First-principles data

DFT-LDA run on CsCl-type RhY finished: calculated bandgap = 0.00 eV
DFT (PBEsol) run on ruthenium oxide (RuO2) (space group P4_2/mnm), +3% equibiaxial strain in (001), other strain components zero finished: mean nearest-neighbor separation = 1.986 Å, smallest first-neighbour distance of oxygen = 1.986 Å, maximum distance from O to its first-shell neighbors = 1.998 Å
RPBE run on rock salt ZnO finished: total energy per atom referenced to the wurtzite (B4) structure = 171.6 meV per atom
DFT-LDA run on ordered In0.5Ga0.5N (space group P3m1), -1% (0001) biaxial strain finished: ΔE vs. the undeformed cell = 2.535 meV per atom, direction-averaged in-plane stress σ_ip (positive for tension) = -3.123 GPa
DFT (PBEsol) run on vanadium tantalum carbide (VTaC2) (space group P-6m2) finished: lowest ω_opt(Γ) (< 0 if imaginary) = 253.1 cm-1
WC run on Zr2N2S (space group P-3m1) finished: volume per atom = 14.3 Å³ per atom; vs experiment: volume 14.43 Å³/atom (diffraction)
r2SCAN+D4 run on B2PSb (space group R3m), -3% uniaxial strain along [0001] finished: electron effective mass = 0.34 m_0
DFT (PBE) run on half-Heusler TiNiSn (space group F-43m) finished: volume per atom = 17.6 Å³ per atom; vs experiment: volume 17.47 Å³/atom (diffraction)
DFT (r2SCAN) run on rock salt SrS, +0.75% (001) biaxial strain finished: hole effective mass (harmonic mean over directions) = 0.565 m_0, ΔE vs. the undeformed cell = 1.100 meV per atom, direction-averaged in-plane stress σ_ip (positive for tension) = 0.939 GPa
DFT (PBEsol) run on tetragonal TlInSe2 finished: lattice constant a = 7.987 Å, lattice constant c = 6.815 Å, crystal density = 7.290 g/cc, mean nearest-neighbor separation = 2.816 Å; vs experiment: a = 8.075 Å, density 7.18 g/cm³ (tetragonal, single crystal, 293 K)
GW (G0W0@PBE) run on lithium iodide (LiI) (space group Pm-3m) finished: calculated bandgap = 3.43 eV; vs experiment: LiI (Fm-3m): optical gap 5.94 eV (lowest exciton peak)
DFT (PBEsol) run on AgIn intermetallic (space group P-3m1) finished: crystal density = 9.013 g/cc, mean nearest-neighbor separation = 2.870 Å, lattice constant a = 3.191 Å, lattice constant c = 9.303 Å, average distance from the In site to its 12 nearest neighbors = 3.130 Å